DFT results

Task: estimate the PET-OMat-S (machine-learned potential) result for hexagonal YCo₃B₂ [P6/mmm, hexagonal] (under biaxial strain of +1% in the (0001) plane).
Answer: total energy per atom referenced to zero strain 1.508 meV/atom and mean in-plane normal stress in the tension-positive convention 2.104 GPa

Task: estimate the GGA-PBEsol result for orthorhombic Ba₃Ti₂SnO₉ [Pmm2, orthorhombic] (uniaxially strained by +3% along [010]).
Answer: effective mass of electrons 0.79 mₑ

Task: estimate the PET-MAD-S 1.6 (machine-learned potential) result for tetragonal Hf₂AuCuSi₄ [P-4m2, tetragonal].
Answer: G_Hill 75.44 GPa, Young's modulus (Voigt–Reuss–Hill average) 189.4 GPa, c11 222.2 GPa, c12 99.85 GPa, c13 89.77 GPa and c33 169.6 GPa

Q: What does r²SCAN give for orthorhombic PtGa₄ [Fmmm, orthorhombic]?
A: The E_form is -0.32 eV atom⁻¹.

Q: What does GGA-PBEsol give for orthorhombic MgCd₂O₃ [Imm2, orthorhombic]?
A: The average volume per atom is 14.8 A^3/atom.

Q: What does GGA-PBEsol give for AsFe2SbO6 [R3m] (remark: not the ground state)?
A: The maximum spin magnetic moment on a single atom is 3.658 Bohr magnetons.

When unstrained SiC (R3m) is measured, the volume is 10.35 Å³/atom (diffraction).
Q: What does non-SCC DFTB (tight binding) give for 4H-silicon carbide (uniaxially strained by +1.6% along [1-100])?
A: The average volume per atom is 10.7 A^3/atom.

Q: What does PBE+D3 give for tetragonal BaIn₂ [P4/nmm, tetragonal] (remark: doubtful)?
A: The c44 is 10.81 GPa, the Poisson's ratio (Hill) is 0.263, the isotropic aggregate V_P is 2.909 km s⁻¹, the transverse acoustic velocity v_T in polycrystalline form is 1.649 km s⁻¹ and the Debye temperature Θ_D from the average sound velocity is 168.3 K.

Q: What does SevenNet-0 (machine-learned potential) give for hexagonal rubidium cadmium bromide (RbCdBr₃) [P6₃mc, hexagonal]?
A: The relative energy E_rel (reference: Pm-3m structure) is -25.87 meV/atom.

Task: estimate the MACE-MPA-0 (machine-learned potential) result for rhombohedral CoZnO₃ [R-3, rhombohedral] (uniaxially strained by +0.5% along [0001]).
Answer: average volume per atom 9.7 A^3/atom

In the lab, FeRh (Pm-3m) shows a Young's modulus of 170 GPa (measured Young's modulus).
Q: What does MACE-MPA-0 (machine-learned potential) give for CsCl-type iron rhodium?
A: The G_Hill is 59.65 GPa, the Young's modulus (Voigt–Reuss–Hill average) is 162.6 GPa, the c11 is 229.5 GPa, the c12 is 182.4 GPa and the c44 is 109.1 GPa.

Task: estimate the GGA-PBE result for a two-dimensional crystal of titanium disulfide (TiS₂).
Answer: ionization potential (IP) 5.78 eV

Task: estimate the r²SCAN result for cubic AgBaLaTeO₆ [F-43m, cubic].
Answer: average volume per atom 14.6 A^3/atom

Task: estimate the r²SCAN result for Sc2AlGaSiO8 [Cm].
Answer: calculated lowest direct bandgap 4.360 eV

Task: estimate the GGA-PBEsol result for WPtPd [Imm2].
Answer: electronic density of states near the Fermi level (within about 0.2 eV) 0.563 states/eV per atom and average Fermi velocity 5.124 10⁵ m/s

Q: What does GW (G0W0@PBE) give for NaInS2 [R-3m]?
A: The calculated lowest direct bandgap is 3.161 eV.

Task: estimate the AM05 result for tetragonal CdSiBi₂ [I-42d, tetragonal] (remark: without LO-TO splitting).
Answer: highest-frequency Γ mode without LO–TO splitting 298 cm^-1

Task: estimate the rigid-ion Morse (force field) result for ZrTiO4 [Cmmm] (-0.8% biaxial strain in the (100) plane).
Answer: average volume per atom 11.5 A^3/atom

In the lab, LaScO3 (Pnma) shows a refractive index of 2.15 (film, ellipsometry at 400 nm).
Q: What does DFT-LDA give for trigonal lanthanum scandate (LaScO₃) [P3m1, trigonal]?
A: The lowest zone-centre optic mode frequency (negative when imaginary) is 140.4 cm^-1, the average electronic part of the relative permittivity is 5.125, the isotropically averaged refractive index n(λ → ∞) is 2.264 and the n_e − n_o is -0.053.

Q: What does PET-MAD-S 1.6 (machine-learned potential) give for hexagonal LaAl₃C₃ [P6₃/mmc, hexagonal]?
A: The c44 is 116.9 GPa, the Poisson's ratio (Hill) is 0.178, the isotropic aggregate V_P is 8.037 km s⁻¹, the transverse acoustic velocity v_T in polycrystalline form is 5.031 km s⁻¹ and the Debye temperature Θ_D from the average sound velocity is 694.0 K.

Task: estimate the r2SCAN+D3(BJ) result for tetragonal LaBiAl₂O₆ [I-42m, tetragonal].
Answer: average volume per atom 10.7 A^3/atom

Task: estimate the GGA-PBE result for trigonal Sc₂BN₃ [P-3m1, trigonal] (remark: doubtful: it includes the strain energy of another functional's geometry).
Answer: E_form -0.72 eV atom⁻¹

Q: What does GGA-PBE give for orthorhombic Hf₃TiO₈ [Amm2, orthorhombic]?
A: The average volume per atom is 11.1 A^3/atom.

Q: What does WC give for NdAuPb [P-3m1]?
A: The net spin moment is 1.25 μB per atom.

Task: estimate the GGA-PBE result for a two-dimensional crystal of Sn₂CO₂ (strained +3% along both in-plane axes).
Answer: electron affinity (EA) 6.08 eV

Q: What does RPBE give for MgZnTe2 [P3m1] (+1.5% biaxial strain in the (11-20) plane)?
A: The calculated lowest direct bandgap is 1.150 eV.

Task: estimate the HSE06@PBE result for monoclinic SnGeSi₄N₈ [Pm, monoclinic] ((001)-plane biaxial strain: +1%, cell clamped out of plane).
Answer: calculated band gap 3.86 eV

Q: What does GGA-PBE give for trigonal MgZn₂O₃ [P3m1, trigonal] (at p = 6 GPa)?
A: The average volume per atom is 11.8 A^3/atom.

Task: estimate the GGA-PBE result for Nb3WO8 [Immm] (-1.5% uniaxial strain along [010], other dimensions held).
Answer: electronic density of states near the Fermi level (within about 0.4 eV) 0.451 states/eV per atom

Task: estimate the PBE+D4 result for a sheet of AlPN2 (remark: doubtful).
Answer: directionally averaged hole effective mass (harmonic mean) 1.832 mₑ

In experiments on NaBiS2 (alloy, Fm-3m), the band gap is 1.4 eV (nanostructure, optical absorption).
Task: estimate the GW (G0W0@PBE) result for rhombohedral sodium bismuth sulfide (NaBiS₂) [R-3m, rhombohedral] (under biaxial strain of +2.25% in the (0001) plane).
Answer: calculated band gap 1.95 eV

Q: What does DFT-LDA give for cubic Rb₄SeS₄ [P-43m, cubic] (remark: doubtful: it includes the strain energy of another functional's geometry)?
A: The E_form is -0.84 eV atom⁻¹.